{"compound": "orthorhombic tridymite (silicon(IV) oxide)", "space_group": "C222₁, no. 20", "measured": "volume 15.08 Å³/atom (diffraction)", "method": "LDA", "volume [Å³/atom]": 13}
{"compound": "tetragonal PdNiGa₂", "space_group": "P4/mmm, no. 123", "method": "r2SCAN", "volume [Å³/atom]": 13}
{"compound": "tetragonal Li₂NaTaS₄", "space_group": "P4̄2m, no. 111", "system": "+1.5% (001) biaxial strain", "method": "MACE-MPA-0 (machine-learned potential)", "volume [Å³/atom]": 33}
{"compound": "orthorhombic IrGe₂", "space_group": "Pnnm, no. 58", "method": "GAM", "volume [Å³/atom]": 18}
{"compound": "BaZnO2", "space_group": "Cmcm", "system": "at 10 GPa", "measured": "BaZnO2 (P3121) at ambient pressure: volume 17.00 Å³/atom (diffraction)", "method": "PBEsol", "volume [Å³/atom]": 14}
{"compound": "hexagonal Sb₂Te", "space_group": "P3̄m1, no. 164", "method": "r2SCAN+rVV10", "volume [Å³/atom]": 32}
{"compound": "HfRh3B", "space_group": "Pm-3m", "method": "MACE-MPA-0 (machine-learned potential)", "volume [Å³/atom]": 14}
{"compound": "NbNi", "space_group": "P4/mmm", "method": "PBEsol", "volume [Å³/atom]": 14}